Simulation summary

Q: What does vdW-DF-cx give for Na$_{2}$SnO$_{2}$ (sodium stannite) (C2/m, #12)?
A: The theoretical energy band gap is 1.7 eV.

Task: estimate the GGA-PBE result for ZrOs$_{2}$ (P6$_{3}$/mmc, #194).
Answer: theoretical energy band gap 0.0 eV
As measured, it has a band gap of 0 eV (a metal, no gap).

Task: estimate the HSE result for Tl$_{2}$CdO$_{2}$Cl$_{4}$ (Cm, #8).
Answer: theoretical energy band gap 2.0 eV

Task: estimate the HSE result for K$_{2}$Tl$_{10}$U$_{3}$O$_{15}$ (Cm, #8).
Answer: theoretical energy band gap 2.8 eV

Q: What does HSE give for K$_{2}$Zn$_{2}$O$_{3}$ (P2$_{1}$/c, #14)?
A: The theoretical energy band gap is 3.1 eV.

Q: What does HSE give for Sb$_{2}$Se$_{2}$S (R$\bar{3}$m, #166)?
A: The theoretical energy band gap is 0.3 eV.
Measurements on Sb2Se2S (alloy, Pnma) find a band gap of 1.25 eV (nanostructure, optical absorption).

Q: What does HSE give for matlockite-type barium fluoroiodide (P4/nmm, #129)?
A: The theoretical energy band gap is 5.0 eV.

Q: What does r²SCAN give for MgMo2O7 (P21)?
A: The theoretical energy band gap is 4.2 eV.

Task: estimate the HSE result for Be$_{3}$Te$_{2}$I$_{2}$ (P$\bar{4}$m2, #115).
Answer: theoretical energy band gap 3.1 eV

Q: What does HSE give for ZnBeS2 (R3m)?
A: The theoretical energy band gap is 3.9 eV.

Q: What does r²SCAN+rVV10 give for La$_{2}$NiI (Pnma, #62)?
A: The theoretical energy band gap is 0.0 eV.

Q: What does HSE give for Rb2Si3B2O10 (Cc)?
A: The theoretical energy band gap is 6.7 eV.

Q: What does GGA-PBE give for BaPdSi$_{3}$ (I4mm, #107)?
A: The theoretical energy band gap is 0.0 eV.

Q: What does r²SCAN+rVV10 give for LaBiOSeS (P4/nmm, #129)?
A: The theoretical energy band gap is 0.8 eV.
Experiment gives it a band gap of 0.5 eV (polycrystal, diffuse reflectance).

Q: What does HSE give for pyroxene-type BiGaO$_{3}$?
A: The theoretical energy band gap is 3.1 eV.

Q: What does DD-RSH-CAM with spin-orbit coupling give for monoclinic gallium telluride (C2/m, #12)?
A: The theoretical energy band gap is 1.6 eV.
Experimentally, GaTe (C2/m) has a band gap of 1.65 eV (room-temperature photoluminescence peak).

Q: What does HSE give for LiTlCl$_{4}$ (P2$_{1}$/c, #14)?
A: The theoretical energy band gap is 3.0 eV.

Task: estimate the r²SCAN result for CsGdO$_{2}$ (R3m, #160).
Answer: theoretical energy band gap 3.3 eV

Q: What does HSE06+D3 give for CdBeSiTe4 (I-4)?
A: The theoretical energy band gap is 1.4 eV.

Task: estimate the r²SCAN result for monoclinic NiCo2Se4 (C2/m).
Answer: theoretical energy band gap 0.0 eV

Q: What does HSE give for TlBeAsS$_{3}$ (Cmce, #64)?
A: The theoretical energy band gap is 2.2 eV.

Q: What does HSE give for Cs$_{4}$ZnO$_{3}$ (Aea2, #41)?
A: The theoretical energy band gap is 2.8 eV.

Q: What does DD-r²SCANH with spin-orbit coupling give for Ba$_{2}$Br$_{4}$·H$_{2}$O (Pmm2, #25)?
A: The theoretical energy band gap is 6.8 eV.

Task: estimate the r²SCAN result for NbNiGe (Pnma, #62).
Answer: theoretical energy band gap 0.0 eV

Q: What does r²SCAN give for ErCu2Si2 (I4/mmm) (remark: 4f levels left out)?
A: The theoretical energy band gap is 0.0 eV.

Task: estimate the r²SCAN result for LaZrAs (I4/mmm, #139).
Answer: theoretical energy band gap 0.0 eV

Task: estimate the r²SCAN result for TaO(PO4) (Cmcm).
Answer: theoretical energy band gap 3.6 eV

Q: What does HSE give for TaOF$_{3}$ (tantalum oxytrifluoride) (Cmcm, #63)?
A: The theoretical energy band gap is 4.8 eV.

Q: What does DD-r²SCANH with spin-orbit coupling give for TlGaF4 (Pnma)?
A: The theoretical energy band gap is 6.6 eV.

Task: estimate the r²SCAN result for Cu2HgS2 (C2/m).
Answer: theoretical energy band gap 0.2 eV

Q: What does HSE give for NbMoO$_{4}$Cl$_{3}$ (P1, #1)?
A: The theoretical energy band gap is 3.2 eV.

Q: What does r²SCAN give for Ti$_{5}$Nb$_{5}$Ge$_{6}$ (Amm2, #38)?
A: The theoretical energy band gap is 0.0 eV.